Calculated properties

With MGGAC, we obtain for the (001) surface of Mg4In3 (Immm) (11.1 Å film) an electron work function of 3.65 eV.
Calculations on the point defect Ga_Al in SrRhAl4Si2 (P4/mmm) (1/16 substitution) with DFT-HSE06 yield a substitution energy of 0.32 eV.
With DFT-HSE06, we obtain for Co7Ge3Si (P3m1) a DOS near EF (about ±0.4 eV) of 0.244 states/eV per atom, a spin polarization near EF of -6.82 % and a maximum local spin moment of 1.993 μB.
With DFT-HSE06, we obtain for the point defect Mn_Ti (6-fold site) in Ti3AlN2 (P63/mmc) (1/24 substitution) a substitution energy of 3.20 eV.
Calculations on Ba2InSnAs (P21/m) with MACE-MPA-0 (machine-learned potential) yield a bulk modulus of 22 GPa.
With DFT-PBEsol, we obtain for the point defect C_P (site 3 of 6) in In5Al2NP6 (P1) (1/12 substitution) a calculated energy separation between the highest filled and lowest empty states of 0.000 eV.
With DFT-r2SCAN, we obtain for a CaZnTeO5(110) slab (C2/c) (film thickness 10.1 Å) a conduction band minimum below the vacuum level of 3.71 eV.
Calculations on the neutral point defect V_In (site 2 of 2) in Au12AgIn3 (Amm2) (periodic cell with 32 atoms) with DFT-PBEsol yield a DOS near EF (about ±0.4 eV) of 0.313 states/eV per atom.
Calculations on the neutral point defect V_Cu (8-fold site) in MgLa2Cu3Zn4 (P-4m2) (30-atom simulation cell, with respect to the elemental phases) with MACE-MPA-0 (machine-learned potential) yield an E_f of 0.85 eV.
With HSE12, we obtain for a (010) surface slab of Rb2NiS2 (film thickness ~11 Å, plane indexed on the ordered lattice, O replacing the outermost S atoms) a calculated smallest direct gap of 1.254 eV.
Calculations on a V3Au2(110) slab (I4/mmm) (film thickness 8.6 Å) with DFT-HSE06 yield a DOS near EF (about ±0.2 eV) of 0.587 states/eV per atom.
With DFT-HSE06, we obtain for Ac2O3 (P-3m1) a lattice parameter a of 4.077 Å and a lattice constant c of 6.320 Å. Experimentally, it has a = 4.07, c = 6.29 Å (hexagonal La2O3 type, X-ray diffraction).
Calculations on the point defect Se_Te (site 3 of 3) in La6GeTe5 (C2/m) (1/15 substitution) with DFT-r2SCAN yield a lattice parameter a of 7.912 Å, a unit cell dimension b of 13.68 Å, a lattice constant c of 7.889 Å, an average bond length at the dopant site (6 nearest neighbors) of 3.182 Å and a relative change in volume per atom of -0.938 %.
Calculations on the point defect Zn_In in U2Co2In (P4/mbm) (25% Zn doping) with DFT-r2SCAN yield a lattice parameter a of 7.329 Å, a lattice constant c of 3.244 Å, an average bond length at the dopant site (14 nearest neighbors) of 3.054 Å and a relative change in volume per atom of -1.747 %.
Calculations on a free-standing 2D crystal of VSn2S5Se (Cm) (1L) with HSE06+D3(BJ) (remark: doubtful: it includes the strain energy of another functional's geometry) yield a formation energy of -0.52 eV atom⁻¹.
Calculations on Bi substituting for Li (site 2 of 2) in hexagonal LiO (P63/mmc) (1 in 16) with DFT (LDA) (remark: doubtful: the moment doesn't fit the electron count, so bands are partly filled on this k-mesh) yield a calculated max. energy gap near EF of 1.156 eV and a calculated energy separation between the highest filled and lowest empty states of 0.000 eV. When undoped LiO (P63/mmc) is measured, the optical gap is 3.0 eV (powder, 295 K, UV/Vis diffuse reflectance).
Calculations on the (010) surface of Ti2TaNb3 (P-1) (10.7 Å film) with DFT-HSE06 yield a DOS near EF (about ±0.2 eV) of 0.959 states/eV per atom.
Calculations on the point defect Co_Ir in fcc Ir (12.5% Co doping) with DFT-PBEsol yield a lattice parameter a of 3.794 Å, an average bond length at the dopant site (12 nearest neighbors) of 2.683 Å and a relative change in volume per atom of -2.805 %.
With DFT-r2SCAN, we obtain for ZnGeSbP (I212121) (remark: doubtful) an average electron effective mass of 0.05 m₀.
With HSE12, we obtain for the point defect Zr_Ti in Ti3IrPdIn3 (P-6) (1/9 substitution) a DOS near EF (about ±0.4 eV) of 0.323 states/eV per atom.
Calculations on the neutral point defect V_Ti (next to 1 C and 5 N) in Ti4CrCN4 (C2/m) (periodic cell with 30 atoms) with DFT-PBEsol (remark: not the ground state) yield a spin polarization near EF of -11.68 %, a cell spin magnetic moment of 5.434 μB and a maximum local spin moment of 1.836 μB.
With HSE03, we obtain for alpha-NiMoO4 (C2/m) a calculated max. energy gap near EF of 3.716 eV, a calculated energy separation between the highest filled and lowest empty states of 3.716 eV and a maximum local spin moment of 1.730 μB. Experiment gives it an optical gap of 2.81 eV (powder, UV-Vis diffuse reflectance) and an ordered moment of 1.62 μB (for Ni, 1.5 K, neutron powder diffraction).
Calculations on a neutral Cd-on-Sn antisite in Pb3CdSn2S6 (P-1) (36-atom cell) with DFT-PBEsol yield an avg. 1NN radial relaxation around the defect (+ outward, − inward) of -0.110 Å and a largest host-atom relaxation distance of 0.197 Å.
With MACE-MPA-0 (machine-learned potential), we obtain for wurtzite-stannite Ag2HgGeS4 a Hill shear modulus of 14.19 GPa, a VRH Young's modulus of 38.92 GPa, a highest Γ-point phonon frequency of the simulation cell of 338.1 cm⁻¹, a Poisson's ratio (Voigt–Reuss–Hill average) of 0.371, a polycrystalline P-wave velocity of 3.597 km s⁻¹ and a transverse elastic wave velocity in the polycrystal of 1.629 km s⁻¹.